First-principles data

scandium indium gallium nitride (Sc<sub>3</sub>InGa<sub>2</sub>N<sub>6</sub>) [P3m1], -1.2% equibiaxial strain in (0001); r²SCAN; volume 10.7 A^3/atom
silver copper oxide (AgCuO) [Cmme], at a pressure of 2.5 GPa; PBE+D3 (remark: doubtful: it relaxed to a cell whose proportions differ from the given one's by over 8%); volume 15.0 A^3/atom
MgZnAsCl [P3m1], at a pressure of 4.5 GPa; r²SCAN; volume 21.7 A^3/atom
KLaSn2O6 [P4/mmm]; revPBE; volume 14.5 A^3/atom
barium calcium titanium oxide (BaCaTi<sub>2</sub>O<sub>6</sub>) [Fm-3m]; PBE; volume 12.4 A^3/atom
Ba2HfTe4 [I4/mmm], +2.4% biaxial strain in the (001) plane; PET-OMat-S (machine-learned potential); volume 40.2 A^3/atom
coesite (silicon(IV) oxide) [C2/c], +0.75% equibiaxial strain in (001); BKS (force field); volume 11.7 A^3/atom [measured: unstrained SiO2 (C2/c): volume 11.38 Å³/atom (diffraction)]
K2AgF4 [I4/mmm], -0.75% biaxial strain in the (110) plane; PBEsol; volume 17.4 A^3/atom [measured: unstrained K2AgF4 (Cmce): volume 17.95 Å³/atom (200 K, diffraction)]
ordered Hf<sub>0.25</sub>Ti<sub>0.75</sub>O<sub>2</sub> [P2]; PET-OMAD-S (machine-learned potential); volume 10.6 A^3/atom
strontium titanium tantalum oxide (Sr<sub>2</sub>TiTaO<sub>6</sub>) [P4/mmm]; SevenNet-l3i5 (machine-learned potential); volume 13.0 A^3/atom
SnGe2Si2 [R3m], -1.2% biaxial strain in the (0001) plane; GFN1-xTB (tight binding); volume 24.3 A^3/atom
Cs2LiInCl6 [P4/mmm]; PBEsol; volume 28.0 A^3/atom [measured: Cs2LiInCl6 (R-3m): volume 28.02 Å³/atom (diffraction)]
bct elemental tin [I4/mmm], +1.2% equibiaxial strain in (110); LDA; volume 26.0 A^3/atom [measured: unstrained Sn (I4/mmm): volume 29.51 Å³/atom (diffraction)]
lead(II) titanate [Amm2]; PBE; volume 13.0 A^3/atom [measured: PbTiO3 (P4mm): volume 12.66 Å³/atom (90 K, diffraction)]
ordered Sn<sub>0.5</sub>Ge<sub>0.25</sub>Si<sub>0.25</sub> [Pmm2], +1.5% equibiaxial strain in (100); PBEsol; volume 28.2 A^3/atom
ordered HgSe<sub>0.5</sub>Te<sub>0.5</sub> [P3m1]; PBE; volume 33.8 A^3/atom
Ga3AlAs4 [Cm], +0.5% biaxial strain in the (001) plane; GFN1-xTB (tight binding); volume 23.6 A^3/atom
InBNSb [Pmm2]; PBE; volume 19.1 A^3/atom
ZnNiCd2F8 [Immm]; PBEsol; volume 13.3 A^3/atom
strontium zirconium tin oxide (Sr<sub>2</sub>ZrSnO<sub>6</sub>) [C2/m]; rigid-ion Morse (force field); volume 13.7 A^3/atom
Bi<sub>2</sub>Sb<sub>2</sub>Se<sub>3</sub>Te<sub>3</sub> [Cm]; PET-OMat-S+D3(BJ) (machine-learned potential); volume 30.2 A^3/atom
orthorhombic cadmium diphosphide; AM05; volume 23.0 A^3/atom [measured: volume 23.07 Å³/atom (diffraction)]
Ti-Ru-Bi compound TiRuBi [P-62m], at a pressure of 2 GPa; PBEsol; volume 18.1 A^3/atom
Ga3P2As [Cc], -2% biaxial strain in the (001) plane; PBEsol; volume 20.3 A^3/atom
sodium metaniobate [R3m], +1.5% equibiaxial strain in (0001); PW91; volume 12.9 A^3/atom [measured: unstrained NaNbO3 (Pbcm): volume 11.88 Å³/atom (diffraction)]
Ti<sub>2</sub>CN [P4/mmm], ε_[100] = +0.8%, uniaxial; PBE; volume 9.9 A^3/atom
magnesium cadmium zinc oxide (Mg<sub>3</sub>Cd<sub>2</sub>Zn<sub>3</sub>O<sub>8</sub>) [P3m1], ε_[1-100] = +3%, uniaxial; PBE; volume 13.5 A^3/atom
Ga3AlN2Sb2 [Pmm2]; PBE; volume 19.2 A^3/atom
calcium ruthenium sulfide (Ca<sub>3</sub>Ru<sub>2</sub>S<sub>7</sub>) [C2/m], at a pressure of 1 GPa; PBEsol; volume 19.5 A^3/atom
ordered Hg<sub>0.5</sub>Zn<sub>0.5</sub>S [Cm], ε_[010] = +1.5%, uniaxial; Stillinger-Weber (force field); volume 22.5 A^3/atom
hcp Y [P63/mmc], -1.2% biaxial strain in the (0001) plane; r²SCAN; volume 33.0 A^3/atom [measured: unstrained Y (P63/mmc): volume 33.18 Å³/atom (diffraction)]
AlB5N4Sb2 [P3m1]; r2SCAN+rVV10; volume 12.3 A^3/atom